Computed values

GeSiO4 [C2] was studied in PBE+D3(BJ), where its volume per atom equals 15.3 Å³/atom.
Sn2SSe [Amm2] was studied in rev-vdW-DF2, where its volume per atom equals 25.5 Å³/atom.
When CrSi2 (P6222) is measured, the volume is 12.02 Å³/atom (diffraction). Within vdW-DF-cx, C40 chromium disilicide is found to have a volume per atom of 11.8 Å³/atom.
GeSi2 [P-3m1] was studied in DFT-PBEsol, where its volume per atom equals 20.8 Å³/atom.
Within PET-OMat-S (machine-learned potential), Ti2V2GeSi [P4mm] is found to have a volume per atom of 14.9 Å³/atom.
Mg3SnGe2Si2N8 [P1] was studied in DFT-PBEsol, where its volume per atom equals 11.9 Å³/atom.
Within DFT-PBE, Zr3Ge2O10 [I4/mmm] (at 1.5 GPa) is found to have a volume per atom of 10.5 Å³/atom.
Within PBE+D3(BJ), Hf5S6Se4 [Cm] ((001) biaxial strain, ε = -3%) is found to have a volume per atom of 21.6 Å³/atom.